DFT results

trigonal Sc₂GeS (P3m1, #156) by MACE-MPA-0 (machine-learned potential) => lowest optical-branch frequency at the BZ center (negative for an imaginary mode) 79.41 cm^-1
Ru2FeAl (Fm-3m), -1.6% biaxial strain in the (110) plane by HISS (remark: not the ground state) => calculated bandgap energy 0.00 eV
tetragonal HgTiPt₆ (P4/mmm, #123) by PET-OMat-S (machine-learned potential) => lowest optical-branch frequency at the BZ center (negative for an imaginary mode) 58.27 cm^-1
triclinic C₁₀H₁₂O₈ (P-1, #2), at 4.5 GPa by r²SCAN+D3(BJ) => a 4.592 Å, b lattice parameter 6.646 Å, lattice parameter c 8.190 Å, mass density 1.831 g/cm3, mean NN distance 1.163 Å, minimum first-shell distance around C 1.079 Å
tetragonal ScAsTe (P4/nmm, #129) by r2SCAN meta-GGA => a 3.910 Å, lattice parameter c 8.778 Å, mass density 6.126 g/cm3, mean NN distance 2.884 Å
tetragonal YTiGe (I4/mmm, #139) by r2SCAN meta-GGA => average volume per atom 21.2 Å³ per atom [expt.: volume = 20.85 Å³/atom (diffraction)]
As₅P, two-dimensional crystal, +3% biaxial strain in its plane by DFT-LDA => lowest optical-branch frequency at the BZ center (negative for an imaginary mode) 28.31 cm^-1
tetragonal Ta₄Nb₃W (P4/mmm, #123) by GGA-PBEsol => formation energy -0.02 eV atom⁻¹
IrRu3 (C2/m) by r2SCAN meta-GGA => average DOS within approximately ±0.2 eV of the Fermi level 0.941 states/eV per atom, average band velocity magnitude at EF 6.436 10⁵ m/s
tetragonal Ta₄Fe₂NiPdSn₄ (I-4, #82) by HSEsol => CBM effective mass 0.71 m₀
monoclinic Ag₂Au₃In (C2, #5) by GGA-PBEsol => average DOS within approximately ±0.2 eV of the Fermi level 0.324 states/eV per atom
orthorhombic CN₆O (Pnma, #62), at 4 GPa by r²SCAN+D3(BJ) => average volume per atom 10.8 Å³ per atom [expt.: CN6O (Pnma) at ambient pressure: volume = 13.58 Å³/atom (150 K, diffraction)]